YTe3 (#63) / r2SCAN, corrected for spin-orbit coupling / formation energy per atom: -1.05 eV atom⁻¹
BeAl6O10 (P21/c) / vdW-DF2 / average volume per atom: 9.2 Å^3/atom
LiSrAlF6 (P-31c) / DFT-LDA / C33: 111 GPa / C44: 50.8 GPa / C66: 33.0 GPa
rock-salt CrN / PBE+U / average volume per atom: 9.3 Å^3/atom; vs experiment: volume 8.92 Å³/atom (diffraction)